Computed values

compound; symmetry; case; functional; result; experimental value
strontium hafnium tin oxide Sr2HfSnO6; Fm-3m; -; DFT-r2SCAN; ΔHf -3.12 eV atom⁻¹; -
Cu3Au-type Cu3Pd; -; -; DFT (LDA); V/N 11.8 Å³/atom; volume 12.56 Å³/atom (diffraction)
Al5GaSb3As3; P3m1; -; PET-OMat-S (machine-learned potential); "elastic stiffness c44 28.98 GPa; Poisson's ratio νH in the Hill approximation 0.256; Vickers hardness (empirical model) 4.833 GPa; isotropic aggregate VP 4.885 km s⁻¹; isotropic aggregate VS 2.797 km s⁻¹; θD from elastic constants 308.9 K"; -
AlTi3C2 MAX phase; -; (0001) in-plane biaxial strain of -3%, no out-of-plane cell relaxation; DFT-PBEsol; "E_strain 34.14 meV per atom; mean in-plane stress σ∥ (positive = tensile) -15.49 GPa"; -